Simulation summary

At the r2SCANh level, Ta2WO8 [Pmma] shows a total magnetic moment per atom of 0.00 μB per atom.

According to r2SCAN, Ti₂PaSi₂C [P4/mmm] has a total magnetic moment per atom of 0.00 μB per atom.

According to r2SCAN, Co₄Cu₃CaO₁₂ [Im-3] has a crystal density of 6.21 g/cc, a decomposition energy (negative if stable) of 8 meV atom⁻¹, a cohesion energy of 4.60 eV/atom and a D(E_F) of 0.48 per eV per atom.

According to r2SCAN, Cs5Rb3Pt4 [Pm] has a volume per atom of 38.4 Å3/atom.

At the PBEsol against the same mixture level, RhLi₇ [Pmna] (compare: mixture) shows a ΔE vs. competing-phase mixture (PBEsol) of 33 meV atom⁻¹.

According to PBE linear response, MnNiAs [F-43m] (transition: Curie) has a Weiss temperature from linear-response exchange parameters of 1263 K.

According to r2SCAN linear response, mean field, NaNiF₃ (sodium nickel trifluoride) [Pm-3m] has a Néel temperature in the mean-field approximation (linear response) of 461 K.

In the lab, Ba2MgWO6 (Fm-3m) shows a volume of 13.35 Å³/atom (diffraction). According to r2SCAN, double perovskite Ba2MgWO6 [Fm-3m] has a volume per atom of 13.3 Å3/atom.

At the r2SCAN+rVV10 level, La₄O₄Te₃Br₄ [P2] shows a formation enthalpy of -2.61 eV/atom.

Experimentally, ScBa2SbO6 (Fm-3m) has a band gap of 4.2 eV (powder, diffuse reflectance). According to HSE06, ScBa₂SbO₆ [Fm-3m] has a computed band-gap energy of 5.35 eV.

According to PBEsol, NiNa₂O₂ [Cmc2₁] has a total magnetic moment per atom of 0.00 μB per atom.

According to r2SCAN, RhNi₃Cs₄O₈ [Amm2] has a crystal density of 4.36 g/cc, a decomposition energy (negative if stable) of 53 meV atom⁻¹ and a cohesion energy of 4.06 eV/atom.

At the r2SCAN+rVV10 level, FeRuF6 [R-3] shows a volume per atom of 11.9 Å3/atom.

At the r2SCAN level, V3SiC [Cmcm] shows a volume per atom of 11.4 Å3/atom.

At the HSE06 level, LaTlTe₂ [R-3m] shows a computed band-gap energy of 1.47 eV.

At the PBE level, MoSi2-type ZnTi₂ shows a G of 48 GPa and a Young's modulus (Y) of 125 GPa.